Calculated properties

According to r²SCAN, Si8C5Ge3 (Pm, #6) (at a pressure of 10 GPa) has a longest distance from Si to its first shell of neighbours of 1.930 Å and a change in volume of -6.314 %.
At the r²SCAN level, titanium selenide (Ti5Se4) (I4/m, #87) (biaxial ε∥ = -1.5%, (001) plane) shows a density of states within about 0.2 eV of the Fermi level of 0.663 states/eV per atom, an energy relative to the unstrained cell of 4.908 meV/atom and a mean in-plane stress, positive in tension of -3.045 GPa.
At the SevenNet-l3i5+D3(BJ) (machine-learned potential) level, NaMgBO3 (C2/c, #15) shows a formation energy of -2.49 eV/atom.
According to WC, the Zr-Fe-Ga compound Zr2Fe3Ga (P63/mmc, #194) has a net magnetic moment of 0.60 μB/atom.
At the PBEsol level, InGaPSb (R3m, #160) (remark: without LO-TO splitting) shows a highest zone-center phonon frequency of 330 cm-1.
According to PBE+D3(BJ), LiBiI4 (Imma) (+0.5% biaxial strain in the (001) plane) has a mean electron effective mass of 0.38 m_e.
According to PBE, the Nb-Co compound NbCo3 (Pm-3m, #221) (with the lattice vectors of NbRu3) has a bulk modulus of 76 GPa.
According to PBEsol, Zr4VC5 (R-3m) has a density of states within about 0.2 eV of the Fermi level of 0.309 states/eV per atom.
According to PBEsol, lanthanum bismuth indium oxide (LaBiIn2O6) (P-3m1, #164) has a computed band gap of 1.49 eV.
At the PBE+D3 level, rhombohedral Sb (R-3m, #166) (biaxial ε∥ = +1.2%, (0001) plane) shows a volume of 31.8 Å³/atom. In the lab, unstrained Sb (R-3m) shows a volume of 30.14 Å³/atom (diffraction).
According to MACE-MPA-0 (machine-learned potential), hafnium niobium nitride (Hf3NbN4) (P4/mmm, #123) has an elastic constant C44 of 87.22 GPa, a Poisson's ratio (Hill average) of 0.316, a longitudinal speed of sound in a polycrystal of 6.017 km/s, a transverse speed of sound in a polycrystal of 3.124 km/s and an elastic Debye temperature of 460.8 K.
According to LDA, the Fe-Pt-Ni compound Fe3Pt4Ni5 (Pmmm, #47) has a density of states within about 0.4 eV of the Fermi level of 0.997 states/eV per atom, a spin polarisation near the Fermi level of -48.10 % and a largest spin moment on one atom of 2.930 μB.
According to PBEsol, Pd4SiGe3 (P21/m) (at 3 GPa) has a volume of 15.2 Å³/atom.
At the SCAN level, barium strontium arsenide (BaSrAs) (I4/mmm, #139) shows a density of states within about 0.2 eV of the Fermi level of 0.341 states/eV per atom.
According to PBEsol, monoclinic RbTaO3 (uniaxially strained by +1.2% along [010]) has a lattice constant a of 9.570 Å, a lattice constant b of 8.617 Å, a lattice constant c of 8.094 Å, a density of 6.283 g/cm³, a mean distance to the nearest neighbour of 2.089 Å and a shortest distance from O to its first shell of neighbours of 1.823 Å. Measurements on RbTaO3 (C2/m) find a = 9.589, b = 8.505, c = 8.135 Å (X-ray diffraction, on the paper's own axes).
According to PET-OMat-S (machine-learned potential), L10 PdPt (P4/mmm, #123) has a volume of 15.4 Å³/atom.